compound & space group & case & functional & remark & result & experiment \\
\hline
ScHfNbO$_6$ & P$\bar{3}$1c & - & DFT-HSE06 & - & computed smallest direct gap 4.901 eV & - \\
CdZnGeO$_4$ & Imma & - & PET-OMat-S (machine-learned potential) & without LO-TO splitting & top optical phonon 601 cm-1 & - \\
HfZrVNi & P4mm & - & BEEF-vdW & - & net moment 0.18 μB/atom & - \\
SrAu$_2$Ga & C2/m & with the lattice vectors of SrCu$_2$Ga & DFT-r2SCAN & - & density of states within about 0.2 eV of the Fermi level 0.462 states/eV per atom; mean Fermi velocity 7.688 10⁵ m/s & - \\
Y$_2$InSe & R$\bar{3}$m & - & DFT-HSE06 & doubtful: it includes the strain energy of another functional's geometry & energy of formation -1.28 eV/atom & - \\
Cs2RuCl6 & Fm-3m & - & DFT-r2SCAN & - & density 3.534 g/cm³; mean distance to the nearest neighbour 2.632 Å; lattice constant a 10.29 Å; mean distance from Cl to its nearest neighbour 2.343 Å & - \\
GeSi$_2$ & P3m1 & uniaxially strained by -2.4% along [0001] & PBEsol on HSE06 bands+SOC & doubtful & electron mobility at 300 K (mean over directions) 602.4 cm²/(V s); electron mobility at 300 K (along the stress) 368.0 cm²/(V s); electron mobility at 300 K (across the stress, on average) 719.5 cm²/(V s); hole mobility at 300 K (mean over directions) 3031 cm²/(V s); hole mobility at 300 K (across the stress, on average) 1258 cm²/(V s) & - \\
AgCd2InSe2S2 & Fmm2 & on the lattice of NaCd2InSe2S2 & r2SCAN+D3(BJ) & - & computed band gap 0.80 eV & - \\
Ta$_5$Pd$_2$ & I4/mmm & +2.4% (001) biaxial strain & DFT-HSE06 & - & density of states within about 0.2 eV of the Fermi level 0.746 states/eV per atom; energy relative to the unstrained cell 16.94 meV/atom; mean in-plane stress, positive in tension 5.502 GPa & - \\
4H-ZnS & P63mc & +1% uniaxial strain along [0001] & PET-MAD-S 1.6+D3(BJ) (machine-learned potential) & - & volume 19.4 Å³/atom & unstrained ZnS (4-layer polytype, P63mc): volume 19.81 Å³/atom (diffraction) \\
SrAuAs & P63/mmc & - & r2SCANh & - & computed smallest direct gap 0.213 eV & - \\
Sr$_3$Ti$_2$ZrO$_9$ & P$\bar{3}$m1 & - & DFT-r2SCAN & - & volume 12.7 Å³/atom & - \\
BaSr5Si2O10 & Fmm2 & -2.4% biaxial strain in the (001) plane & PET-OMAD-S (machine-learned potential) & - & volume 14.1 Å³/atom & - \\
Zn$_3$Ag$_3$Al$_2$ & P$\bar{6}$2m & - & LAK & doubtful: it includes the strain energy of another functional's geometry & energy of formation 0.12 eV/atom & - \\
InPdAu$_6$ & I4/mmm & - & DFT-HSE06 & - & volume 17.6 Å³/atom & - \\
Na$_3$CdF$_6$ & R3 & - & DFT-r2SCAN & - & density 3.508 g/cm³; mean distance to the nearest neighbour 2.174 Å; lattice constant a 5.698 Å; lattice constant c 14.92 Å; mean distance from the Cd site to its 6 nearest neighbours 2.143 Å & - \\
Co$_2$NiCu$_3$Sn$_6$ & R$\bar{3}$ & at p = 12 GPa & DFT-HSE06 & - & density of states within about 0.4 eV of the Fermi level 0.358 states/eV per atom & - \\
Ag2SnSSe2 & Cmc21 & - & r2SCAN0 & - & computed band gap 1.73 eV & - \\
SbTeO & I4/mmm & - & r2SCAN+D3(BJ)-ATM & - & energy of formation -0.56 eV/atom & - \\
Mg$_6$NiPtPd$_4$ & I4/mmm & +1.6% strain along [001], no Poisson relaxation & PBEsol+DMFT & - & computed band gap 0.00 eV & - \\
CaSr$_4$ & R$\bar{3}$m & - & DFT-r2SCAN & - & density of states within about 0.2 eV of the Fermi level 1.530 states/eV per atom; Drude plasma energy (mean over directions) 2.062 eV; Drude plasma energy (in the basal plane) 2.036 eV; Drude plasma energy (along c) 2.114 eV; resistivity times mean free path, ρλ (mean over directions) 35.42 10⁻¹⁶ Ω m²; resistivity times mean free path, ρλ (in the basal plane) 34.90 10⁻¹⁶ Ω m² & - \\
MgZnTe2 & P-4m2 & - & DFT-r2SCAN & - & volume 31.1 Å³/atom & - \\
In3Ga5Se5S3 & P3m1 & +1.5% biaxial strain in the (0001) plane, other dimensions held & HSE06+D3(BJ) & - & lowest optical phonon at the zone centre (negative if imaginary) 14.83 cm⁻¹ & - \\
rhombohedral BiFeO$_3$ & - & -2% (0001) biaxial strain & DFT-PBEsol & - & volume 11.8 Å³/atom & unstrained BiFeO3 (R3c): volume 12.46 Å³/atom (298 K, diffraction) \\